Simulation summary

According to PBEsol, a two-dimensional structure of As2SeTe2 (on the lattice of Sb2SeTe2) (remark: without LO-TO splitting) has a highest Γ-point phonon frequency of 196 1/cm.

According to rVV10, GeBi2Sb2Te7 (P3m1) (remark: without LO-TO splitting) has a highest Γ-point phonon frequency of 154 1/cm.

According to SevenNet-l3i5 (machine-learned potential), Al4P3As (P-4m2) (remark: without LO-TO splitting) has a highest Γ-point phonon frequency of 425 1/cm.

According to SevenNet-l3i5 (machine-learned potential), Hf3Zr2N5 (Immm) (remark: without LO-TO splitting) has a highest Γ-point phonon frequency of 508 1/cm.

According to GFN1-xTB (tight binding), PbGe7 (Pmm2) (remark: without LO-TO splitting) has a highest Γ-point phonon frequency of 237 1/cm.

At the PET-OMat-S (machine-learned potential) level, CaCd2Sb2 (P-3m1) (remark: without LO-TO splitting) shows a highest Γ-point phonon frequency of 156 1/cm.

According to PBE+D3(BJ), HfSSe (P3m1) (+2.25% shear strain between [1-100] and [0001]) (remark: without LO-TO splitting) has a highest Γ-point phonon frequency of 305 1/cm.

According to PBEsol, CuInSn2P4 (I-4) (remark: without LO-TO splitting) has a highest Γ-point phonon frequency of 346 1/cm.

According to MACE-MPA-0+D3(BJ) (machine-learned potential), tetragonal SrTiO3 (-3% biaxial strain in the (001) plane, other dimensions held) (remark: without LO-TO splitting) has a highest Γ-point phonon frequency of 895 1/cm. When unstrained SrTiO3 (cubic perovskite, Pm-3m) is measured, the highest zone-centre phonon is 546 cm⁻¹ (earlier experimental reports).

At the PBEsol level, rock-salt HfC (Fm-3m) (-1% biaxial strain in the (001) plane) (remark: without LO-TO splitting) shows a highest Γ-point phonon frequency of 481 1/cm.

At the PBE level, hcp Ru (remark: without LO-TO splitting) shows a highest Γ-point phonon frequency of 252 1/cm.

According to MACE-MPA-0 (machine-learned potential), TiNb3Co8 (P-4m2) (remark: without LO-TO splitting) has a highest Γ-point phonon frequency of 331 1/cm.